DFT results

formula, symmetry, functional, bulk modulus K [GPa], experiment
Ba11Sb10, Immm, r2SCAN+rVV10, 32, -
magnesium cyanamide, "R-3m, No. 166", r2SCAN+rVV10, 109, -
BaNpO4, Pbcm, r2SCAN, 101, -
Sc2Nb3Si3, "Cmcm, No. 63", r2SCAN, 148, -
Hf2AlSi, "Amm2, No. 38", r2SCAN, 139, -
CoNiSb6, "C2/m, No. 12", r2SCAN+rVV10, 89, -
alpha-gallia, -, r2SCAN+U, 235, "bulk modulus 220 GPa (powder, synchrotron X-ray diffraction in a diamond-anvil cell)"
La2Pd6B, "R-3m, No. 166", r2SCAN, 124, -
RbBiSiS4, "P21/c, No. 14", r2SCAN, 18, -
Ga2TeSe2, "I41md, No. 109", r2SCAN+rVV10, 28, -
Li4Co2Si3O10, "C2/c, No. 15", r2SCAN+U, 92, -
LaPtIn, P-62m, r2SCAN+rVV10, 98, -
Sr6Ru3O14, "P3, No. 143", r2SCAN, 55, -
Y3InO6, "R-3, No. 148", r2SCAN+rVV10, 156, -
CdBiSb, "P1, No. 1", r2SCAN, 27, -
Co5Pt2, "C2/m, No. 12", r2SCAN, 218, -
Zr5CuSb3, "P63/mcm, No. 193", r2SCAN+rVV10, 128, -
AuTa3O8, "P21/c, No. 14", r2SCAN, 98, -
HfCo3B2, "P6/mmm, No. 191", r2SCAN+rVV10, 278, -
ZnSnSbP, Cc, r2SCAN, 59, -
AgCdInS3, "P21, No. 4", r2SCAN, 59, -
LiNd(SO4)2, "P-1, No. 2", r2SCAN, 59, -
BaAu2Zn2, P4/nmm, r2SCAN+rVV10, 70, -
CdAlAsTe, "R3m, No. 160", r2SCAN+rVV10, 56, -
Bi7Al16NbSe32, "I4, No. 79", r2SCAN, 23, -
Hf2BN, Cmcm, r2SCAN, 231, -
LaRhSb, Pnma, r2SCAN, 98, -
sodium hafnate, "C2/m, No. 12", r2SCAN, 95, -
NiAs-type IrSb, -, PBEsol, 181, -
LiInTeSe, "I212121, No. 24", r2SCAN+rVV10, 32, -
CeMoO4, "C2/c, No. 15", r2SCAN+U, 164, -
MgPd2Cu, "I4/mmm, No. 139", r2SCAN, 136, -